Compound; Symmetry; System; Theory; Cell volume per atom [Å³/atom]; expt.
GeAs2S2Te2; I-4m2, tetragonal; -; SevenNet-0 (machine-learned potential); 24.7; -
strontium zinc tungstate (Sr2ZnWO6); P21/c, monoclinic; biaxial ε∥ = -1%, (001) plane; MACE-MPA-0 (machine-learned potential); 13.0; unstrained Sr2ZnWO6 (P21/c): volume = 12.52 Å³/atom (diffraction)
valentinite (antimony(III) oxide); -; biaxial ε∥ = +1%, (010) plane; MACE-MPA-0 (machine-learned potential); 19.2; unstrained Sb2O3 (Pccn): volume = 16.56 Å³/atom (diffraction)
CoNi3Cu2Sn6; P-3m1, trigonal; -; GGA-PBE; 18.5; -